Pd2CuSn4 (R-3m) by HISS (remark: doubtful) → DOS within ~0.2 eV of E_F 0.273 states/eV per atom
Co2NiCdN (P4/mmm) by WC → theoretical bandgap 0.00 eV
Hf₂ZrTiN₄ (Pmmm, No. 47) by r²SCAN → DOS within ~0.2 eV of E_F 0.355 states/eV per atom
CrMo₃Ru₂ (R3̄m, No. 166), -1.2% (112̄0) biaxial strain by PBEsol+DMFT → maximum dynamically screened moment of a d shell in the paramagnetic state 0.199 Bohr magnetons, largest instantaneous d-shell moment m_inst 1.920 Bohr magnetons, quasiparticle mass renormalization 1.199
Cd₃Pt₄Cu (I4/mmm, No. 139) by PET-OMAD-S (machine-learned potential) → heat of formation -0.25 eV atom⁻¹
Hf₂V₂CN₂ (Imm2, No. 44) by PBEsol → electron-phonon resistivity at 300 K 69.8 μΩ cm
ReGe (P2₁3, No. 198) by HSE06 (remark: doubtful: it includes the strain energy of another functional's geometry) → heat of formation 0.09 eV atom⁻¹
MoZr₂TiN₄ (Cmmm, No. 65) by MACE-MPA-0 (machine-learned potential) → isotropic shear modulus μ (Hill approximation) 114.8 GPa, VRH-averaged elastic modulus E 301.2 GPa, Voigt-Reuss-Hill Poisson ratio ν_VRH 0.312, polycrystalline P-wave velocity 7.707 km s⁻¹, transverse wave speed c_T in a polycrystalline solid 4.031 km s⁻¹, Θ_D (elastic) 599.5 K
MgAl2O4 spinel (Fd-3m) by MS-B86bl → cell volume per atom 9.7 Å³ per atom; vs measured: volume = 9.87 Å³/atom (diffraction)
Bi2OS2 (P4/nmm), +3% biaxial strain in the (110) plane, other dimensions held by MACE-MPA-0+D3(BJ) (machine-learned potential) → frequency of the lowest Γ-point optical mode (negative values denote imaginary frequencies) -35.89 cm^-1
Ta2Al3Sn (Fmmm) by PET-MAD-S 1.6 (machine-learned potential) → cell volume per atom 21.5 Å³ per atom
Al₂In₂SnO₈ (C2/m, No. 12) by SevenNet-l3i5 (machine-learned potential) → incompressibility 127 GPa
Cu2CdSiSSe3 (Cm), +1.6% uniaxial strain along [100] by PBE0 → theoretical bandgap 2.31 eV
Ag₂CaGeCl₆ (R3, No. 146) by PBEsol (remark: without LO-TO splitting) → highest-frequency Γ mode without LO–TO splitting 238 cm^-1
Pb4CGe3 (P-4m2), -1.5% biaxial strain in the (001) plane by r²SCAN → cell volume per atom 28.0 Å³ per atom
ZrTa2TiB4 (Pmm2) by PET-MAD-S 1.6 (machine-learned potential) → incompressibility 210 GPa
Al₄NP₂Sb (P4̄m2, No. 115) by HSE03 → Θ_D (elastic) 476.8 K
MgMnSe2 (Cm) by DD-r2SCANH (remark: not the ground state) → net spin moment 1.25 μB per atom
ZnSm₂Y (P4mm, No. 99), constrained to the MgSm₂Y lattice by PBEsol+SOC → DOS within ~0.2 eV of E_F 4.543 states/eV per atom, maximum local spin moment 5.676 Bohr magnetons, maximum absolute site-resolved orbital moment m_orb 1.665 Bohr magnetons
FeCo₂GaC (P4/mmm, No. 123) by r2SCAN+rVV10 → DOS within ~0.4 eV of E_F 0.581 states/eV per atom, DOS spin polarization near E_F -33.73 %, maximum local spin moment 2.155 Bohr magnetons
Ga3NAs2 (I-4m2), +1% biaxial strain in the (001) plane by r²SCAN → theoretical bandgap 0.00 eV
Al2ZrO5 (Cmcm), +0.5% biaxial strain in the (001) plane by r²SCAN → strain energy 0.546 meV per atom, average in-plane normal stress (+ tensile, − compressive) 1.559 GPa
TiNiSi₄ (P4/mmm, No. 123), -1.6% (100) biaxial strain by HSE06 → DOS within ~0.2 eV of E_F 0.277 states/eV per atom
PbGe₁₂Si₃ (P3m1, No. 156) by BEEF-vdW → theoretical bandgap 0.00 eV